Simulation summary

PET-OMat-S (machine-learned potential) predicts that IrSn2 (Fm-3m) has a formation energy of -0.29 eV/atom. SOGGA predicts that a neutral interstitial H atom in TaPtTe5 (#63) (42-atom simulation cell, with respect to the elemental phases) (remark: doubtful: it includes the strain energy of another functional's geometry) has a formation energy of 0.70 eV. r2SCAN meta-GGA predicts that MgSc2Pd4Sn (#166) has a formation energy of -0.88 eV/atom. optB88-vdW gives substitutional Sn on the In site in LaZnIn (#186) (1 out of 8) (remark: doubtful: it includes the strain energy of another functional's geometry) a substitution energy of -0.36 eV. r2SCAN+SOC predicts that substitutional Bi on the Ti site in Ti2GaC MAX phase (1 out of 16) (remark: doubtful: it includes the strain energy of another functional's geometry) has a substitution energy of 5.71 eV. HISS predicts that the MgPtPd4(010) surface (#65) (film thickness 11.6 Å) has a work function of 4.95 eV. DFT (PBEsol) predicts that SrZnGa2 (Cmcm) has a formation energy of -0.35 eV/atom. DFT (PBEsol) gives In3Se4 (#215) a density of states within about 0.4 eV of the Fermi level of 0.371 states/eV per atom. MACE-MPA-0 (machine-learned potential) predicts that Rb2MnHgCl6 (Fm-3m) (remark: not the ground state; without LO-TO splitting) has a highest zone-center phonon frequency of 248 cm-1. HSE06 hybrid DFT gives a neutral P vacancy in Li5PS (#123) (56-atom simulation cell, with respect to the elemental phases) (remark: doubtful: it includes the strain energy of another functional's geometry) a formation energy of 4.76 eV. HSE06 hybrid DFT predicts that a neutral Au vacancy in HfAuAl (#216) (48-atom simulation cell, with respect to the elemental phases) (remark: doubtful: it includes the strain energy of another functional's geometry) has a formation energy of 3.79 eV. DFT-LDA predicts that Zr3TiSe8 (#164) has a density of states within about 0.4 eV of the Fermi level of 0.233 states/eV per atom. MACE-MPA-0 (machine-learned potential) predicts that TaVMo (#129) has a volume of 15.9 Å³/atom. mTASK gives substitutional Ti on the Si site (site 1 of 2) in 4H-silicon carbide (2.78% Ti doping) a computed widest gap near the Fermi level of 2.979 eV and a computed gap between filled and empty levels of 2.979 eV. When undoped SiC (4H, P63mc) is measured, the band gap is 3.2 eV (scanning tunnelling spectroscopy). r2SCAN meta-GGA gives a neutral Hf-on-Ni antisite in HfZrNi4 (F-43m) (24-atom cell) a mean outward shift of the defect site's first shell of neighbours of 0.042 Å and a largest shift of a host atom of 0.152 Å. HSE06 hybrid DFT gives the Hg2Zn2S3Se(010) surface (#8) (film thickness 4.0 Å) a mean distance to the nearest neighbour of 2.329 Å, a distance between the film's outermost nuclei of 2.626 Å and a shortest distance between two atoms of 2.258 Å. r2SCAN meta-GGA predicts that Sr7CaSb2As2 (Imma) (far pair) has a density of states within about 0.4 eV of the Fermi level of 0.453 states/eV per atom and an interaction energy of the pair (negative for attraction) of -0.042 eV. WC gives a neutral Mg vacancy (site 2 of 2) in Mg2Au (#62) (24-atom cell, Mg-rich growth conditions) (remark: doubtful: it includes the strain energy of another functional's geometry) a formation energy of 1.55 eV. MS1 predicts that substitutional Al on the Si site in Sn3Ge8Si (#156) (1 out of 4) has a computed gap between filled and empty levels of 0.000 eV. DFT (PBEsol) gives Hf4AuZn3 (Pmm2) a density of states within about 0.4 eV of the Fermi level of 0.879 states/eV per atom. DFT (PBEsol) predicts that InGa2P3 (#12) has a volume of 21.8 Å³/atom. HSE06 hybrid DFT predicts that a neutral Al vacancy (next to 6 Al and 5 Pt) in Pt4Cu2Al9 (P-1) (30-atom cell, from the pure elements) (remark: doubtful: it includes the strain energy of another functional's geometry) has a formation energy of 2.48 eV. SG4 gives O substituting for C (next to 6 V) in Nb5V3C3N5 (P3m1) (11.1% O) a density of states within about 0.4 eV of the Fermi level of 0.456 states/eV per atom. DFT (PBEsol) gives the ScTiCo2(110) surface (#225) (film thickness 8.5 Å) a surface energy of 1.79 J/m2.